Crystal & Symmetry & Case & lab value & Method & Remark & Result \\
\hline
KBiSe2 & R-3m & - & - & G₀W₀@r2SCAN (with r2SCAN's spin-orbit coupling added) & - & theoretical minimum direct band gap (G0W0+SOC) 1.72 eV; theoretical offset of the smallest direct gap above the band gap in G0W0 with SOC 0.30 eV \\
Sr$_4$Ru$_3$O$_{12}$ & No. 148 & (01$\bar{1}$5) surface plane & - & r²SCAN & - & surface energy γ 0.85 J m⁻² \\
BaLuYSn2Se & Amm2 & - & - & r2SCAN+rVV10 & - & K$_0$ 61 GPa \\
Ca$_2$PbBiMn$_5$AlO$_{16}$ & No. 6 & - & - & r2SCAN+U+rVV10 & - & heat of formation -2.20 eV/atom \\
NiIr2O6 & P321 & neutral O vacancy, O-rich & - & r²SCAN & - & formation energy E$_f$ 3.21 eV \\
Si$_7$C$_3$O$_2$N$_4$ & No. 36 & - & - & HSE & - & theoretical direct gap E$_g$^dir 5.19 eV \\
spinel CoCr$_2$O$_4$ & No. 227 & - & bulk modulus 209 GPa (powder, synchrotron XRD in diamond anvil cell) & r2SCAN+U & - & K$_0$ 198 GPa \\
UHf3C4 & Pmmm & (201) surface & - & r²SCAN & on (201), N next to U, H to C & r²SCAN co-adsorption energy of adjacent NH$_3$ fragments -0.74 eV \\
Mg$_3$Sc$_2$Al$_8$Te$_8$S$_{10}$ & No. 10 & - & - & HSE06+D3 & - & cell volume per atom 24.4 Å³/atom \\
Y$_4$PoTe$_5$ & No. 22 & - & - & r2SCAN+rVV10 & - & mass density 5.71 g cm⁻³; energy above the convex hull of competing phases 1 meV per atom; atomization energy per atom 4.86 eV/atom \\
LiCoP & No. 62 & - & - & r²SCAN & - & mass density 4.55 g cm⁻³; energy above the convex hull of competing phases -17 meV per atom; atomization energy per atom 3.90 eV/atom; density of states at the Fermi energy 0.47 per eV per atom \\
Mn$_3$N & No. 63 & - & - & r²SCAN & - & cell volume per atom 12.0 Å³/atom \\